First-principles data

* diiron arsenide (Fe$_{2}$As) (space group P4/nmm), (001) surface, t$_{film}$ = 5.8 Å: LDA density of states within about 0.2 eV of the Fermi energy 0.774 states/eV per atom, electron spin polarization in an energy window around E$_{F}$ -25.59 %, maximum atom-resolved spin moment 2.242 μ_B
* LaMnSi (space group P4/nmm): AM05 density of states within about 0.2 eV of the Fermi energy 0.795 states/eV per atom, electron spin polarization in an energy window around E$_{F}$ -62.50 %, maximum atom-resolved spin moment 1.776 μ_B [lab value: ordered moment 3.27 μB (for Mn, at 1.4 K, by neutron diffraction, on a polycrystal)]
* FeCu (space group P4/mmm), (110) surface, 5.2 Å film: PBE density of states within about 0.2 eV of the Fermi energy 1.017 states/eV per atom, electron spin polarization in an energy window around E$_{F}$ -65.55 %, maximum atom-resolved spin moment 3.085 μ_B
* Co$_{2}$NiSi$_{6}$ (space group I4/mmm): r2SCAN density of states within about 0.2 eV of the Fermi energy 0.227 states/eV per atom